- Sn2Ge3Se4Te [Cm], (010) face, film thickness 8.2 Å: HISS+SOC calculated band gap 1.23 eV
- K2CdSnS4 [I-4], (100) face, film thickness 7.2 Å: LDA calculated band gap 1.80 eV [measured: bulk K2CdSnS4 (monoclinic): band gap 2.2 eV]
- Mg5In2Ga [I4/mmm], (100) face, film thickness 4.5 Å: HSE calculated band gap 0.00 eV
- SiO2 [R32], (10-10) surface, 4.6 Å film: GGA-PBEsol calculated band gap 3.67 eV [measured: bulk SiO2 (phase not stated): band gap 9.0 eV (indirect)]
- Nb3Mo2Ru, (010)-cut slab, film thickness ~14 Å, {110}-oriented with respect to the parent cubic axes, Pt in place of the outermost Ru: rev-vdW-DF2 calculated band gap 0.00 eV
- HfPtNiIn [F-43m], (110) face, film thickness 11.3 Å: HSE calculated band gap 0.00 eV
- Fe3Pt2Pd, (101) film, about 10 Å thick ({301} on the underlying tetragonal axes): HSE calculated band gap 0.00 eV
- W2O3I2Br2 [P1]: HSE calculated band gap 0.00 eV
- rutile (TiO2), (110) face, film thickness 9.8 Å: HSE calculated band gap 2.82 eV [measured: bulk TiO2 (rutile, P42/mnm): band gap 3.0 eV]
- Ca3Zn [Pnma], (010) surface, 14.9 Å film: HSE calculated band gap 0.00 eV
- TaCuGe [Pnma], (001) face, film thickness 7.4 Å: r²SCAN calculated band gap 0.00 eV
- HfVS2Se2 [C2/m], free-standing 2D crystal, 1 ML: GGA-PBEsol calculated band gap 0.00 eV
- Hf2NiGe2 [C2/m], (010) surface, 7.8 Å film: HSE calculated band gap 0.00 eV
- ZrS2Br2 [P-1]: HISS calculated band gap 2.68 eV
- Li2UF8 [I4/mmm]: mTASK calculated band gap 3.92 eV
- VRh2Ga [I4/mmm], (100) surface, 5.9 Å film: HISS calculated band gap 0.00 eV
- B2S2O9 [C2], free-standing 2D crystal, 3L: SOGGA calculated band gap 7.28 eV
- Fe5B2 [Cmmm], (100) surface, 5.8 Å film: AM05 calculated band gap 0.00 eV
- In4PAs3 [Cm]: HSE calculated band gap 0.60 eV
- Pb2SSe [P4/nmm]: LDA calculated band gap 0.25 eV [measured: PbS0.5Se0.5 (alloy, Fm-3m): band gap 0.33 eV (300 K)]
- Ti2N [P-31m]: LDA calculated band gap 0.00 eV
- Sn2SiTe2SeS [Cm]: B3LYP calculated band gap 1.53 eV
- CaMgLa2 [P4/mmm], (110) face, film thickness 14.1 Å: r2SCAN+D3(BJ)-ATM calculated band gap 0.00 eV
- La2Ru2Ga2C [C2/m], (100) surface, 12.9 Å film: r2SCAN+SOC calculated band gap 0.00 eV